DFT results

Task: estimate the r2SCAN+rVV10 result for MoO3 in P21/m (no spin).
Answer: theoretical density 4.49 g/cm^3 and atomization energy per atom 5.66 eV per atom
In the lab, MoO3 (Pnma) shows a density of 4.69 g/cm³ (298 K). In the lab, MoO3 (orthorhombic, Pnma) shows a cohesive energy of 2136 kJ/mol (atomization energy at 0 K).

Q: What does r2SCAN meta-GGA give for EuIrSi in I41md, no. 109?
A: The formation energy per atom is -0.83 eV per atom.

Q: What does r2SCAN+U give for MoO(P2O7) in P1 (element: Li)?
A: The average binding energy of interstitial Li is 4.15 eV per atom, the average lithium insertion voltage is 4.15 V, the ΔV/V0 on Li insertion is -1.2 %, the lithium uptake in atoms per formula unit is 1 and the energy above the convex hull of competing phases when fully loaded with lithium is 41 meV/atom.

Q: What does r2SCAN+rVV10 give for TlC4Br in Immm, no. 71?
A: The modulus of rigidity is 44 GPa and the modulus of elasticity in tension is 110 GPa.

Q: What does DFT (PBE) give for MnCl3 in Fddd?
A: The theoretical density is 2.57 g/cm^3, the formation energy ΔEcp relative to the most competing phases is 6 meV/atom and the atomization energy per atom is 3.06 eV per atom.

Task: estimate the r2SCAN meta-GGA result for alpha-NaAlO2.
Answer: ε∞ (r2SCAN) 2.78

Q: What does HSE06 with spin-orbit coupling give for Th3P4-type Th3As4?
A: The HSE06 direct–fundamental gap difference including SOC is 0.20 eV and the HSE06 band gap reduction due to spin-orbit coupling is 0.16 eV.

Task: estimate the r2SCAN meta-GGA result for BaRhO3 in P63/mmc, no. 194.
Answer: theoretical density 6.70 g/cm^3, formation energy ΔEcp relative to the most competing phases 5 meV/atom, atomization energy per atom 5.06 eV per atom and density of states at the Fermi level 0.46 per eV per atom

Task: estimate the DFT (PBE) result for KLu3O5 in Cmcm.
Answer: formation energy per atom -3.08 eV per atom

Q: What does r2SCAN meta-GGA give for MgClF in Pmmn?
A: The formation energy per atom is -2.89 eV per atom.

Q: What does HSE06 hybrid DFT give for KLiP2O6 in P21?
A: The calculated bandgap energy is 7.32 eV.

Q: What does G₀W₀@HSE06 give for FeCrO3 in R-3, no. 148 (start: HSE06)?
A: The bandgap from single-shot GW on top of HSE06 is 3.05 eV, the smallest direct QP gap between same-spin bands from one-shot GW on HSE06 is 3.10 eV, the splitting between majority- and minority-spin conduction band edges in HSE06-based G0W0 is 2.12 eV and the valence band edge spin splitting (HSE06+G0W0) is 1.01 eV.
Measurements on FeCrO3 (alloy, R-3c) find a band gap of 1.67 eV (diffuse reflectance at room temperature).

Task: estimate the DFT (PBE) result for Na3BiO3 in P-1, no. 2.
Answer: theoretical density 4.38 g/cm^3, formation energy ΔEcp relative to the most competing phases 13 meV/atom and atomization energy per atom 3.57 eV per atom

Task: estimate the r2SCAN+D4 result for AlSb2Se2Br5 in P-1, no. 2.
Answer: theoretical density 4.11 g/cm^3 and formation energy ΔEcp relative to the most competing phases 24 meV/atom

Q: What does r2SCAN+rVV10 give for Hf3Zr2FeSb3 in P-62m?
A: The net magnetization is 0.00 μ_B/atom.

Q: What does r2SCAN+U give for CaMn4O8 in Pmmn, no. 59?
A: The theoretical density is 3.93 g/cm^3 and the formation energy ΔEcp relative to the most competing phases is 92 meV/atom.

Task: estimate the r2SCAN+D4 result for ScAsO3 in R3c.
Answer: volume per atom 12.3 A^3/atom

Q: What does a learned potential, on a structure that the potential relaxed and DFT didn't give for Sc2TcO5 in Cmcm, no. 63?
A: The MLIP-relaxed volume (no DFT relaxation) is 12.76 A^3/atom, the MLIP formation energy (MLIP-relaxed structure, no DFT relaxation) is -2.962 eV per atom and the ML-potential decomposition energy (negative if stable, structure relaxed by the potential and not by DFT) is 98 meV/atom.

Q: What does r2SCAN+rVV10 give for CsSr2Cl5 in P4/mmm, no. 123?
A: The formation energy per atom is -2.62 eV per atom.

Task: estimate the r2SCAN meta-GGA result for Heusler Rh2ZrSn in Fm-3m.
Answer: net magnetization 0.00 μ_B/atom

Task: estimate the HSE06 hybrid DFT result for Ca2PbIrO6 in P21, no. 4.
Answer: volume per atom 13.3 A^3/atom

Task: estimate the r2SCAN meta-GGA result for Rb2MoO4 in P-421c.
Answer: formation energy per atom -2.21 eV per atom
In experiments on Rb2MoO4 (C2/m), the formation enthalpy is -1493.7 kJ/mol.

Q: What does r2SCAN0 give for KCaF3 in R-3c?
A: The calculated lowest direct bandgap is 10.12 eV and the theoretical density is 2.73 g/cm^3.
In experiments on KCaF3 (Pnma), the band gap is 10.86 eV and the density is 2.67 g/cm³ (single crystal, laser host, lightly Yb-doped).

Q: What does r2SCAN meta-GGA give for Pd3H4 in P-43m, no. 215?
A: The net magnetization is 0.00 μ_B/atom.

Q: What does r2SCAN meta-GGA give for KAg2F6 in P4/m, no. 83?
A: The net magnetization is 0.00 μ_B/atom.

Q: What does DFT (PBE) give for L12 ScAl3 in Pm-3m?
A: The theoretical density is 3.02 g/cm^3, the formation energy ΔEcp relative to the most competing phases is -91 meV/atom, the atomization energy per atom is 4.06 eV per atom and the density of states at the Fermi level is 0.33 per eV per atom.
Measurements on ScAl3 (Pm-3m) find a density of 3.032 g/cm³ (X-ray density).

Task: estimate the r2SCAN meta-GGA result for VOsP in Pnma (no spin).
Answer: theoretical density 11.45 g/cm^3, atomization energy per atom 5.94 eV per atom and density of states at the Fermi level 0.493 per eV per atom

Task: estimate the r2SCAN+U result for CsMoF6 in P-1.
Answer: volume per atom 17.9 A^3/atom

Task: estimate the HSE06 hybrid DFT result for NaBaPO4 in P3m1, no. 156.
Answer: net magnetization 0.00 μ_B/atom

Q: What does r2SCAN+U give for CoAl(BO3)2 in R-3?
A: The formation energy per atom is -2.46 eV per atom.

Task: estimate the r2SCAN+rVV10 result for cubic Cs2AgBiBr6.
Answer: theoretical density 4.97 g/cm^3, formation energy ΔEcp relative to the most competing phases -5 meV/atom and atomization energy per atom 2.92 eV per atom

Q: What does DFT (PBE) give for Lu2Hf2BS3 in P63/mmc?
A: The volume per atom is 17.9 A^3/atom.